Within HSE06, orthorhombic OsSiS [Pmn2₁, #31] is found to have a theoretical energy gap of 1.14 eV.

Within HSE06, orthorhombic Al₄SiC₄ [Pnma, #62] is found to have a theoretical energy gap of 2.03 eV. Experiment gives Al4SiC4 (hexagonal, P63mc) a band gap of 2.4 eV (single crystal, UV-Vis-NIR transmittance).